At the LAK level, a sheet of PbSn3O4 [Amm2] (2 layers) (remark: doubtful) shows an ionization potential of 3.7 eV. According to r2SCAN+D3(BJ), a sheet of ordered SnPtS3.5Se0.5 [Cm, No. 8] (2-layer slab) (remark: doubtful) has an ionization potential of 6.6 eV. According to HSEsol, InGaAlN3 [Cm] has a theoretical E_gap of 2.4 eV. According to PBE+D3, MgHg4S5 [I-4m2] has an electron band mass of 0.05 m0. According to PBE+D4, a neutral H vacancy (12-fold site) in Sr2H3I [P-3m1] (24-atom cell) (remark: doubtful: the moment doesn't fit the electron count, so bands are partly filled on this k-mesh) has a net magnetic moment of the simulation cell (spin only) of 0.852 Bohr magnetons and a highest spin moment of any atom of 0.134 Bohr magnetons. At the DFT (LDA) level, an ε-TiO(10-10) slab (film thickness 15.6 Å) shows a density of states N(E) averaged over approximately E_F ± 0.2 eV of 0.431 states/eV per atom. At the DFT-PBEsol level, a sheet of BP [P6_3/mmc, No. 194] (3-layer slab) shows an ionization potential of 5.2 eV. At the DFT-PBEsol level, W_Ta in ordered LiTa0.5Nb0.5O3 [R3, No. 146] (on 1 of 4 sublattice sites) (remark: doubtful) shows a net magnetic moment of the simulation cell (spin only) of 0.333 Bohr magnetons and a highest spin moment of any atom of 0.142 Bohr magnetons. According to DFT (LDA), neutral V_Hf (site 2 of 3) in Hf3Zr2CN4 [Cm, No. 8] (30 atoms/cell) has a density of states N(E) averaged over approximately E_F ± 0.4 eV of 0.215 states/eV per atom. Experiment gives GaAs (zinc-blende, F-43m) a surface energy of 0.86 J/m² ((110) face). According to PET-OMAD-S (machine-learned potential), the (11-20) surface of wurtzite GaAs [P63mc] (8.1 Å film) has a surface energy of 0.6 J/m^2. According to PBE+D3(BJ), Hg_In in ordered In0.25Ga0.75Se0.75S0.25 [P3m1, No. 156] (on 1 of 4 sublattice sites) (remark: doubtful) has a net magnetic moment of the simulation cell (spin only) of 0.180 Bohr magnetons and a highest spin moment of any atom of 0.011 Bohr magnetons. At the SevenNet-0+D3(BJ) (machine-learned potential) level, a sheet of BiSbSeTe2 [P2_1/m, No. 11] (layer number N = 1) shows a cleaving energy of 0.4 J/m^2. When bulk ZrTiO4 (alloy, Pbcn) is measured, the band gap is 3.65 eV (diffuse reflectance at room temperature). At the DFT-HSE06 level, the (100) surface of ZrTiO4 [Pmn21] (7.8 Å film) shows a theoretical E_gap of 5.5 eV. According to PW91, ordered Mg2Si0.5Ge0.5 [P4/mmm, No. 123] (remark: doubtful: it includes the strain energy of another functional's geometry) has a ΔE_mix vs. Fm-3m Mg2Si and Fm-3m Mg2Ge of 0.168 meV per atom. At the DFT-r2SCAN level, Zr3Ti2Si3 [P6_3/mcm, No. 193] shows a density of states N(E) averaged over approximately E_F ± 0.4 eV of 0.543 states/eV per atom. According to DFT-PBE, Hf2CSn MAX phase [P63/mmc] has a density of states N(E) averaged over approximately E_F ± 0.4 eV of 0.359 states/eV per atom. According to DFT (LDA), Bi2O2Se [I4/mmm, No. 139] has a theoretical direct gap E_g,dir of 1.526 eV. According to rev-vdW-DF2, the (010) surface of Hf4ZrN5 [Immm] (9.1 Å film) (remark: doubtful: it includes the strain energy of another functional's geometry) has a surface energy of 1.9 J/m^2. At the DFT-PBE level, neutral V_Si (site 4 of 4) in ordered Sn0.5Ge0.5Si2N4 [Pm, No. 6] (28-atom simulation cell, with respect to the elemental phases) shows a defect formation enthalpy ΔH_f of 10.8 eV. According to DFT-r2SCAN, ZrTi2N3 [P-3m1] has a length of lattice vector a of 3.087 Å and a c of 7.548 Å. According to DFT-PBE, N_O (next to 2 Ge and 1 Zr) in Zr2TiGeO8 [Pmmm, No. 47] (on 1 of 24 sublattice sites) has a ΔE_sub of 4.4 eV. According to DFT-HSE06, a Sr2Ca2Bi2O(100) slab [Imm2, No. 44] (film thickness 12.0 Å) (remark: doubtful: the step to a band edge, which was taken from another method's bands, may not hold here) has a theoretical E_gap of 0.0 eV. At the DFT-r2SCAN level, Li_Cu in a sheet of CuC2N2S2 (on 1 of 5 sublattice sites) shows a density of states N(E) averaged over approximately E_F ± 0.4 eV of 0.257 states/eV per atom. At the r2SCAN+rVV10 level, ZrSn2Se6 [C2/m, No. 12] shows a theoretical direct gap E_g,dir of 0.653 eV.